According to PET-MAD-S 1.6 (machine-learned potential), tetragonal zirconium oxide ZrO2 (P42/nmc) has an atomic volume of 11 Å3/atom. When it is measured, the volume is 11.13 Å³/atom (diffraction). At the GGA-PBEsol level, tetragonal V-Fe-Co compound V3Fe3Co2 (P-4m2) shows a magnetic moment per atom of 1.0 μ_B/atom. At the PBE+D3(BJ) level, monoclinic tungsten molybdenum rhenium sulfide W2MoReS8 (Cm) shows an electronic density of states near the Fermi level (within about 0.4 eV) of 0.232 states/eV per atom. At the SevenNet-l3i5+D3(BJ) (machine-learned potential) level, rhombohedral scandium yttrium nitride Sc4YN5 (R-3m) shows a lowest zone-center optical phonon frequency (negative if imaginary) of 114.3 cm-1. According to DFT-LDA, TiSb (P63/mmc) (started as wurtzite) has an electronic density of states near the Fermi level (within about 0.2 eV) of 1.396 states/eV per atom and a Fermi velocity averaged over the Fermi surface of 2.111 10⁵ m/s. At the GGA-PBEsol level, monoclinic In2ScBN4 (Cm) shows an effective mass of electrons of 0.16 m0. At the PBE+D3(BJ) level, rhombohedral Na2ClBr (R-3m) (-1% (10-10) biaxial strain) shows a theoretical minimum vertical band gap of 4.479 eV. According to GGA-PBE, trigonal Ag3BrI2 (P-3m1) has an effective mass of electrons of 0.17 m0.